Calculated properties

1. InCr2FeO4Cl4, sheet: DFT (LDA) (remark: not the ground state; doubtful: it includes the strain energy of another functional's geometry) E_mix (reference: InCr3O4Cl4 and InFe3O4Cl4 sheets of the same type) 6.751 meV atom⁻¹
2. graphite (carbon) in P63/mmc, hexagonal, two-dimensional structure, number of layers: 3: DFT (r2SCAN) (remark: doubtful) work function 4.4 eV; vs lab value: C (graphene, P63/mmc): work function = 4.31 eV (monolayer, film, 300 K, scanning Kelvin probe microscopy with gold-calibrated tip)
3. β-Sn3N4 in P63/m, (0001) surface, 8.6 Å film: DFT (PBEsol) (remark: doubtful: the cell's symmetry or starting geometry may have kept it from a lower structure) ionization potential 5.8 eV; vs lab value: Sn3N4 (Fd-3m): ionisation energy = 5.9 eV (film)
4. Al7AsInSb7 in Cm, monoclinic: PBEsol0 (remark: doubtful: it includes the strain energy of another functional's geometry) excess enthalpy over a mechanical mixture of Fmm2 In8Sb7As and Fmm2 Al8Sb7As 1.492 meV atom⁻¹
5. Cd3SeTe3Zn in R3m, rhombohedral: SevenNet-0 (machine-learned potential) arithmetic mean of the Voigt and Reuss shear moduli 9.76 GPa, VRH Young's modulus 26.81 GPa, ω_max(Γ) of the simulation cell 162.0 cm^-1, excess enthalpy over a mechanical mixture of P-43m Cd3ZnSe4 and P-43m Cd3ZnTe4 7.189 meV atom⁻¹, Voigt-Reuss-Hill Poisson ratio ν_VRH 0.374, polycrystalline longitudinal sound velocity 2.979 km s⁻¹
6. Cd2Mg2SeTe3 in Cm, monoclinic: PET-OMAD-S (machine-learned potential) K0 39 GPa
7. Mg3P2 in Pn-3m: DFT (r2SCAN) calculated minimum direct energy gap 1.529 eV; vs lab value: Mg3P2 (Ia-3): band gap = 1.6 eV (approximate value)
8. LiI in P63mc, under -1.2% of biaxial strain in the (0001) plane: DFT (PBE) lattice parameter along the a axis 4.511 angstrom, c lattice constant 7.502 angstrom; vs lab value: LiI (P63mc): a = 4.514, c = 7.311 Å (film, X-ray diffraction)
9. Sb3Ti4 in I-43d, cubic, Sn atom occupying a Sb lattice site, site fraction 1/12: DFT (PBEsol) lattice parameter along the a axis 8.106 angstrom, average distance from the impurity site to the 8 nearest atoms 2.821 angstrom, relative variation of the volume per atom 0.001 %
10. titanium(IV) sulfide in P-3m1, trigonal, two-dimensional structure, layer number N = 1: PBE+D3(BJ) work function 5.7 eV
11. TiSi2C3 in P3m1, Ta substituting for Ti (site 1 of 2), 1 in 8: PET-OMat-S (machine-learned potential) substitution energy 0.4 eV
12. Cd6SSe2Te3 in P31m, trigonal: HSEsol (remark: doubtful: it includes the strain energy of another functional's geometry) excess enthalpy over a mechanical mixture of P3m1 Cd2STe and P3m1 Cd2SeTe -1.132 meV atom⁻¹
13. BiSbSeTe2 in R3m, rhombohedral, two-dimensional structure, number of layers: 3: DFT (LDA) (remark: doubtful) electron affinity (EA) 5.4 eV
14. ordered Sn0.5Ge0.5Se2 in C2/m, monoclinic: optB86b-vdW (remark: doubtful: it includes the strain energy of another functional's geometry) ΔHf -0.2 eV/atom
15. SnGe2Se3 in P3m1, (11-20) surface, 6.0 Å film: DFT (PBE) ionization potential 4.5 eV
16. Mg3Pb2Se6Sn(010) slab in C2/m, monoclinic, d_slab = 12.4 Å: DFT (PBE) specific surface energy 0.4 J/m^2
17. FeB-type titanium monosilicide(100) slab, d_slab = 9.8 Å: DFT (PBEsol) work function 3.0 eV
18. LaO8Ta2Y in P2, monoclinic, Zr atom occupying a Ta lattice site (site 1 of 2), site fraction 1/4: optB88-vdW (remark: doubtful) total spin moment ms of the cell 0.000 Bohr magnetons, largest atomic spin magnetic moment 0.000 Bohr magnetons
19. KNdO2 in R-3m, rhombohedral: DFT (PBE) magnetization M 0.8 μB per atom
20. C2HfSi in P3m1, trigonal: SevenNet-0 (machine-learned potential) ΔHf -0.2 eV/atom
21. iron(001) slab in Fm-3m, cubic, d_slab = 3.4 Å: vdW-DF-cx DOS within ~0.2 eV of EF 0.844 states/eV per atom, near-EF spin polarization -38.76 %, largest atomic spin magnetic moment 2.686 Bohr magnetons
22. GeO6Te2(010) slab in P21/c, monoclinic, d_slab = 6.9 Å: PBE+D3 ionization potential 6.4 eV
23. CMoTi(11-20) slab in P3m1, trigonal, d_slab = 4.5 Å: RPBE work function 2.9 eV
24. AuCuSb in Pmm2, orthorhombic: DFT (PBEsol) lattice parameter along the a axis 4.051 angstrom, unit-cell parameter b 4.210 angstrom, c lattice constant 6.441 angstrom, density 11.55 g/cm³, nearest-neighbor distance averaged over all atoms 2.669 angstrom, minimum interatomic distance 2.622 angstrom
25. β-silicon nitride(0001) slab in P63/m, hexagonal, d_slab = 5.8 Å: DFT (r2SCAN) electron affinity (EA) 3.6 eV; vs lab value: Si3N4 (amorphous): electron affinity = 2.1 eV
26. cubic Laves phase Ni2Zr, Fe atom occupying a Ni lattice site, 25% Fe doping: DFT (PBE) DOS within ~0.4 eV of EF 1.124 states/eV per atom, near-EF spin polarization -22.30 %, total spin moment ms of the cell 0.901 Bohr magnetons, largest atomic spin magnetic moment 1.089 Bohr magnetons
27. Se4SnZr in P2/m, monoclinic: DFT (LDA) volume 25 Å^3/atom
28. Sc3InN4 in Fmmm, neutral In vacancy, 32-atom cell: DFT (PBE) mean radial displacement of the defect's first coordination shell (positive outward) 0.073 angstrom, greatest distance moved by any host atom 0.095 angstrom
29. ordered Sn0.5Si0.5O2(100) slab in Pmn21, orthorhombic, d_slab = 5.9 Å: DFT (PBEsol) calculated minimum direct energy gap 1.407 eV
30. Al3InAs2Sb2 in Fmm2: DFT (LDA) calculated band gap 0.5 eV
31. alpha-GeTe in R3m: PET-OMAD-S (machine-learned potential) K0 40 GPa; vs lab value: bulk modulus = 49.9 GPa
32. Si2Sn(100) slab in I41/amd, tetragonal, d_slab = 6.1 Å, hydrogen termination: WC electron affinity (EA) 3.7 eV